Simulation summary

Task: estimate the PBE result for Mo₂CoS₄ (space group #12).
Answer: mean atomic volume 15.2 Å^3/atom
Experiment gives it a volume of 15.82 Å³/atom (diffraction).

Q: What does PBE give for wurtzite AlN (space group P63mc) (-0.5% biaxial strain in the (10-10) plane)?
A: The cell parameter along the c axis is 4.991 Å, the mass density is 3.224 g/cm^3, the ⟨dNN⟩ is 1.897 Å, the shortest Al nearest-neighbour distance is 1.897 Å, the largest Al–ligand distance in the first coordination shell is 1.908 Å and the strain along the (101̄0) plane normal is 0.303 %.
In the lab, unstrained AlN (hexagonal, P63mc) shows a density of 3.255 g/cm³ (298 K). In the lab, unstrained AlN (wurtzite, P63mc) shows a = 3.111, c = 4.979 Å.